Calculated properties

compound, space group, case, method, remark, result, observed
m-HfO2, -, La_Hf–Si_Hf pair, r2SCAN, some electrons of La_Hf–Si_Hf(-3) may be the host's own, transition level above valence band (-1/-3) 4.52 eV, -
TiGeO4, P21/c, Al_Ti, r2SCAN with HSE06 band edges, further charges may be stable, transition level above valence band (0/-1) 0.41 eV; transition level below conduction band (0/-1) 2.81 eV, -
NaRbS, P4/nmm, vanadium at the Na position, r2SCAN+rVV10 with HSE06 band edges, further charges may be stable, zero phonon line (electron capture at charge +2) 1.78 eV; relaxation energy (electron capture at charge +2) 0.85 eV; mean phonon energy (electron capture at charge +2) 24 meV; lower bound on the Huang Rhys factor (electron capture at charge +2) 35.9; classical barrier to nonradiative capture (electron capture at charge +2) 0.25 eV; emission peak if radiative (electron capture at charge +2) 0.92 eV, -
Sn2S3, P21/m, "(100) face, Sn termination above S, from the bulk band edges", HSE06, -, ionization energy 4.99 eV, "Sn2S3 (Pnma): ionisation energy 4.66 eV (single crystal, XPS valence band edge and secondary electron cutoff)"
AlGa3Sb4, P-43m, Sb_Ga, r2SCAN+rVV10 with HSE06 band edges, further charges may be stable, transition level above valence band (+2/+1) 0.32 eV; transition level below conduction band (+2/+1) 0.74 eV; transition level above valence band (+1/0) 0.89 eV; transition level below conduction band (+1/0) 0.18 eV, -
α-Al2O3, R-3c, Fe on Al's site, r2SCAN with HSE06 band edges, -, transition level above valence band (+2/+1) 1.19 eV; transition level below conduction band (+2/+1) 6.91 eV; transition level above valence band (+1/0) 1.88 eV; transition level below conduction band (+1/0) 6.21 eV; transition level above valence band (0/-1) 4.58 eV; transition level below conduction band (0/-1) 3.52 eV, -
B2 FeCo, Pm-3m, dilute Si solute, r2SCAN, it replaces Fe; with a chemical potential of -0.43 eV for the replaced atom, heat of solution from its element -1.02 eV, -
TaTi3O8, P2, "(010) face, 2 O termination above Ti, from the bulk band edges", HSE06, -, electron affinity 4.00 eV, -
Zn2SrAs2, P-3m1, "Tb_Sr, growth conditions giving the lowest defect formation energy", r2SCAN with HSE06 band edges, -, formation energy with Fermi level in mid gap 0.51 eV, -
MgSeO4, Cmcm, H_i, r2SCAN with HSE06 band edges, -, zero phonon line (hole capture at charge 0) 3.60 eV; relaxation energy (hole capture at charge 0) 2.13 eV; mean phonon energy (hole capture at charge 0) 62 meV; lower bound on the Huang Rhys factor (hole capture at charge 0) 34.5; classical barrier to nonradiative capture (hole capture at charge 0) 0.26 eV; emission peak if radiative (hole capture at charge 0) 1.47 eV, -
PdTiSi, Pnma, "(001) face, Ti termination above Si", r2SCAN, -, tensile surface stress averaged over directions 1.6 N/m, -
CdMg4S5, I-4m2, H_i, DD-RSH-CAM, -, transition level above valence band (+1/-1) 3.03 eV; transition level below conduction band (+1/-1) 1.70 eV, -
LaCuGa3, I4mm, "(101) surface, ending in Ga over Cu", r2SCAN, -, work function 4.51 eV, -
C12H12BIN8Pb, P-1, "(010) surface, ending in I over N", r2SCAN+rVV10, -, outer atoms move out from slab middle (I) -0.63 Å, -
Re4GdSi2, Pnnm, "Va_Si^0, under silicon-rich conditions", r2SCAN, -, formation energy 3.99 eV, -
Zn2SiO5, Imm2, "(110) surface, ending in half a plane of O over ZnO", r2SCAN, -, calculated gap at face 0.00 eV, -